First-principles data

inverse trirutile WCr2O6
functional: HSE06
ΔH_f: -2.3 eV atom⁻¹

Pb4Mn4Ce3(101) surface [Immm, #71]
functional: RPBE
E_ads(O) from RPBE: -2.25 eV
E_ads(N) from RPBE: -1.78 eV
RPBE adsorption energy of N relative to that of O: 0.471 eV

Sc4SbS3(10-12) surface [P63/mmc, #194]
functional: r2SCAN
work function φ: 3.6 eV

GaY5Se5 [C2/m, #12]
functional: r²SCANh
volume: 27 A^3/atom

Sn6Mn6Er(10-13) surface [P6/mmm, #191]
functional: RPBE
surface energy σ: 1.0 J m-2

α′-gallium(III) sulfide [Cc, #9]
functional: r²SCAN+rVV10
volume: 21 A^3/atom
experiment: volume = 21.34 Å³/atom (294 K, diffraction)

ZnSc6Te2 [P-62m, #189]
functional: r2SCAN
bulk modulus: 74 GPa

FeNi2SbO6 [R3, #146]
functional: r2SCAN
crystal density: 6.25 g/cm3
signed distance to the hull of all other phases (positive above): 31 meV per atom
E_coh: 4.80 eV atom⁻¹

ZnZr8Hf2Sb5 [I422, #97]
functional: PBEsol
ΔH_f: -0.7 eV atom⁻¹

SnPt3K2Se6 [R-3m, #166]
functional: r²SCAN+rVV10
rigidity modulus: 17 GPa
Young modulus: 42 GPa

Hg2SeS [P-4m2, #115]
functional: r²SCAN+rVV10
net magnetic moment μ: 0.0 μB per atom

Rh4ErGe6 [I-42m, #121]
functional: r2SCAN
remark: 4f moments left out
net magnetic moment μ: 0.0 μB per atom

AlPt6La2 [R-3m, #166]
functional: r2SCAN
bulk modulus: 164 GPa

CuNd3Ge3(20-1) surface [C2/m, #12]
functional: RPBE
E_ads(C) from RPBE: 3.19 eV

InCdLiSe3 [Cm, #8]
functional: G0W0 with spin-orbit coupling
calculated bandgap energy: 2.4 eV

Nb3In [Pm-3n], (211) surface
functional: RPBE
E_ads(C) from RPBE: 0.63 eV

Cu2SrGeS4 [P3221, #154], gap: HSE06, wavelength: 589, thickness: 500
functional: an independent-particle absorption spectrum (r²SCAN, shifted to HSE06's gap)
calculated energy of the absorption threshold above the fundamental gap: 0.07 eV
refractive index at 589 nm: 2.67
589 nm birefringence: 0.014

Tb4Ru3Cu [P4/mmm]
functional: r2SCAN
ΔH_f: -0.4 eV atom⁻¹

Ta3NaO8 [Ibam, #72]
functional: HSE06
calculated smallest direct band-gap energy E_g,dir: 4.44 eV

InZnAsTe [R3m, #160]
functional: a search for surface states (r²SCAN)
remark: may differ on a face or cut of like energy; a narrow gap among heavy atoms, without spin-orbit coupling
calculated surface E_g with a semi-local functional: 0.53 eV

Fe5(PO4)4 [P-1]
functional: r2SCAN
rigidity modulus: 43 GPa
Young modulus: 113 GPa

Li3PS4 [Pmn21]
functional: r2SCAN
bulk modulus: 34 GPa

Mn31CdN32 [I4/mmm, #139]
functional: r2SCAN
crystal density: 6.31 g/cm3
signed distance to the hull of all other phases (positive above): 31 meV per atom
E_coh: 4.51 eV atom⁻¹
D(E_F): 0.29 per eV per atom

Ti2TcSi6 [C222], (201) surface
functional: r2SCAN
surface energy σ: 1.8 J m-2